| compound | space group | system | measured | theory | remark | result |
|---|---|---|---|---|---|---|
| TaTiW2 | #51 | 4 + 4 superlattice | - | EAM (force field) | - | volume 17 Å³/atom |
| HfVNi2Ge2 | #25 | 1 + 1 superlattice | - | PET-OMat-S (machine-learned potential) | - | shear modulus (Hill average) 74.18 GPa; Young's modulus (Hill average) 191.0 GPa; Poisson's ratio (Hill average) 0.287; longitudinal speed of sound in a polycrystal 5.117 km/s; transverse speed of sound in a polycrystal 2.796 km/s; elastic Debye temperature 382.0 K |
| chalcopyrite ZnSiP2 | I-42d | - | hole mass 0.4 m_e | HLE17 | - | hole mass (harmonic mean over directions) 0.383 m_e |
| PdNiGe | P4/nmm | - | - | LDA | - | density of states within about 0.4 eV of the Fermi level 0.227 states/eV per atom |
| Zr6PtPd | #200 | - | - | PET-OMat-S (machine-learned potential) | - | volume 20 Å³/atom |
| Ta3Fe2 | I4/mmm | - | - | PET-OMat-S (machine-learned potential) | - | bulk modulus 195 GPa |
| Co4Ni4N | #25 | 2 + 2 superlattice | - | PBEsol | - | density 8.965 g/cm³; mean distance to the nearest neighbour 1.982 Å; lattice constant a 5.029 Å; lattice constant b 7.111 Å; lattice constant c 5.020 Å; mean distance from Co to its nearest neighbour 1.996 Å |
| Sr3MgSe4 | #123 | - | - | DD-r²SCANH | - | theoretical band gap 3.4 eV |
| InGaSSe2 | - | two-dimensional crystal | - | HSE06+D3(BJ) | doubtful | electron affinity 3.8 eV |
| HfTiGe2O8 | I-4 | 1 + 1 superlattice | - | WC | - | theoretical band gap 2.6 eV |
| Cs2Cd2SbBi | #99 | - | - | PBEsol | doubtful: the k-mesh, or the interpolation on it, may be too coarse | density of states within about 0.4 eV of the Fermi level 0.132 states/eV per atom |
| K2InCuCl6 | Fm-3m | - | - | LDA | doubtful: it includes the strain energy of another functional's geometry | energy of formation -1.5 eV/atom |
| CsBaSb | #129 | - | - | LDA | - | mean electron mass 0.22 m_e |
| BaPdAgBiSb | Pma2 | 2 + 2 superlattice | - | v2-sregTM | - | theoretical band gap 0.0 eV |
| AuIn4Sb | R-3m | - | - | PBEsol | - | density of states within about 0.4 eV of the Fermi level 0.418 states/eV per atom |
| Ba2Pt2InSnGe4 | P4mm | 1 + 1 superlattice | - | PBEsol | - | energy of formation -0.7 eV/atom |
| Hf2TaWSi2 | #31 | 2 + 2 superlattice | - | r2SCAN | - | reflectance at 589 nm 53.04 %; refractive index at 589 nm 3.651; refractive index at 193 nm 1.987; extinction coefficient at 193 nm 2.073 |
| Ni3Bi | #221 | - | - | PET-OMat-S (machine-learned potential) | - | volume 14 Å³/atom |
| MgHfNbC | P2/m | 1 + 1 superlattice | - | HSE06 | - | energy of formation -0.4 eV/atom |
| AlB2-type zirconium diboride | #191 | - | volume 10.18 Å³/atom (diffraction) | HSE06 | - | volume 10 Å³/atom |
| powellite (calcium molybdate) | - | - | formation enthalpy -1544.6 kJ/mol (298 K) | PBEsol | - | energy of formation -2.6 eV/atom |
| silver indium diselenide | #166 | - | - | PBEsol | doubtful: the average over energy may be far from the value at the Fermi level itself, and can even change the other way | density of states within about 0.4 eV of the Fermi level 0.356 states/eV per atom |
| Rb2Cu2SSe | #38 | - | - | PBEsol | - | volume 31 Å³/atom |
| MoW | #129 | 2 + 2 superlattice | - | PET-OMAD-S (machine-learned potential) | - | bulk modulus 278 GPa |
| MoCoIr2 | #123 | - | - | MACE-MPA-0 (machine-learned potential) | - | elastic constant C44 194.6 GPa; highest zone-centre vibration of the computed cell 186.0 cm⁻¹; Poisson's ratio (Hill average) 0.255; longitudinal speed of sound in a polycrystal 5.908 km/s; transverse speed of sound in a polycrystal 3.390 km/s; elastic Debye temperature 468.0 K |
| NbMoAs4 | #10 | 1 + 1 superlattice | - | MACE-MPA-0 (machine-learned potential) | - | volume 18 Å³/atom |
| vanadium ditelluride | #164 | - | - | rVV10 | - | elastic constant C13 24.99 GPa; elastic constant C33 40.83 GPa; elastic constant C44 16.70 GPa; largest spin moment on one atom 1.356 μB; Poisson's ratio (Hill average) 0.380 |
| Li2LaYCu4P4 | #164 | 1 + 1 superlattice | - | mBEEF | doubtful: it includes the strain energy of another functional's geometry | energy of formation -0.9 eV/atom |
| VCoSi2 | #129 | - | - | HSE06 | - | theoretical band gap 0.0 eV |
| MgIrRuCoC | #25 | 4 + 4 superlattice | - | r2SCAN | - | energy of formation 0.0 eV/atom |
| Cu3FeS4 | #215 | - | - | SevenNet-l3i5 (machine-learned potential) | - | Poisson's ratio (Hill average) 0.348; longitudinal speed of sound in a polycrystal 3.471 km/s; transverse speed of sound in a polycrystal 1.676 km/s; elastic Debye temperature 209.5 K |
| AgAuAl2S4 | P3m1 | 2 + 2 superlattice | - | PBEsol | - | theoretical band gap 1.2 eV |